First-principles data

With HSE06, we obtain for BaCaZn2Ge2 (space group P-3m1) a lowest optical phonon at the zone centre (negative if imaginary) of 67.18 cm⁻¹.
With SevenNet-0 (machine-learned potential), we obtain for Cd2BiSbO6 (space group R-3) a volume of 14.3 Å³/atom.
Calculations on Be3N2 (space group P63/mmc) (+2.4% biaxial strain in the (0001) plane) with PBEsol yield a volume of 7.0 Å³/atom. In experiments on unstrained Be3N2 (Ia-3), the volume is 6.75 Å³/atom (diffraction).
With LDA, we obtain for AsSeCl (space group #156) a volume of 22.5 Å³/atom.
With HISS, we obtain for Zn₂CdSe₃ (space group #24) a computed band gap of 1.65 eV.
With MS0, we obtain for Lu2TeS (space group R-3m) a volume of 22.9 Å³/atom.
Calculations on MgCd₃O₄ (space group #215) (+0.75% strain applied along the [110] axis) with HSE06 yield a volume of 15.1 Å³/atom.
Calculations on MgZnIn (space group #216) with PBEsol yield a volume of 21.3 Å³/atom.
Calculations on Sr₄BiTeSBr (space group #119) with HSE06 yield a volume of 34.8 Å³/atom.
Calculations on YZrF6 (space group Fm-3m) with PET-OMAD-S (machine-learned potential) yield a lowest optical phonon at the zone centre (negative if imaginary) of 35.96 cm⁻¹.
Calculations on Cd₂SnGeP₄ (space group #82) (+1.2% (100) biaxial strain) with r2SCAN yield a volume of 24.2 Å³/atom.
With PBEsol, we obtain for Si₅Ge₃Sn₂ (space group #160) (under 1 GPa) a volume of 23.1 Å³/atom.
Calculations on Li2HfO3 (space group C2/m) with r²SCAN+D3(BJ)-ATM yield a volume of 10.0 Å³/atom.
With HSE06, we obtain for BaSrIn₄S₄Se₄ (space group #21) (under 4 GPa) a lattice constant a of 6.566 Å, a lattice constant b of 10.54 Å, a lattice constant c of 10.63 Å, a density of 5.091 g/cm³, a mean distance to the nearest neighbour of 2.563 Å and a mean distance from the In site to its 4 nearest neighbours of 2.527 Å.
Calculations on In₃GaO₆ (space group #36) (under 12 GPa) with PBEsol (remark: doubtful) yield a mean electronic relative permittivity of 4.863 and a long-wavelength refractive index (mean over directions) of 2.205.
Calculations on Si₃Ge₂Sn (space group #119) (-1.2% strain applied along the [001] axis) with GFN1-xTB (tight binding) yield a lowest optical phonon at the zone centre (negative if imaginary) of 49.26 cm⁻¹.
Calculations on PH₂F₃ (space group #63) (under 0.5 GPa) with rVV10 (remark: without LO-TO splitting) yield a top optical phonon of 2579 cm-1.
With BEEF-vdW, we obtain for In₄GaPAs₄ (space group #44) ([010] axis strained by -2.4%, remaining dimensions unchanged) an energy relative to the unstrained cell of 4.868 meV/atom and a uniaxial stress, positive in tension of -2.321 GPa.
With vdW-DF3-opt2, we obtain for Y₃PTe₂ (space group #164) a volume of 26.5 Å³/atom.
Calculations on Ta₄VC₂N₃ (space group #156) with LDA yield an energy of formation of -1.03 eV/atom.
With HISS, we obtain for InAl₃N₂As₂ (space group #156) a volume of 17.1 Å³/atom.
With r²SCAN+D3(BJ)-ATM, we obtain for CsNaZnO2 (space group C2/c) a computed band gap of 2.92 eV.
With mBEEF, we obtain for CsCaAs (space group #129) a computed smallest direct gap of 2.400 eV.
Calculations on In₇P₆Sb (space group #160) with PET-OMAD-S (machine-learned potential) yield a shear modulus (Hill average) of 25.49 GPa, a Young's modulus (Hill average) of 67.00 GPa, an elastic constant C11 of 100.5 GPa, an elastic constant C12 of 43.38 GPa, an elastic constant C13 of 35.61 GPa and an elastic constant C33 of 111.0 GPa.